Computed values

[DFT (PBEsol)] Ge1 Si1 [Ama2], uniaxially strained by -1.6% along [100] (remark: without LO-TO splitting): highest phonon wavenumber at q = 0 (without LO–TO splitting) = 477 1/cm [expt.: Si0.5Ge0.5 (diamond-type random alloy, Fd-3m): highest zone-centre phonon = 490 cm⁻¹ (film, 300 K, Raman scattering)]
[DFT (PBEsol)] HfNiGe [F-43m], -1% biaxial strain in the (001) plane (remark: without LO-TO splitting): highest phonon wavenumber at q = 0 (without LO–TO splitting) = 256 1/cm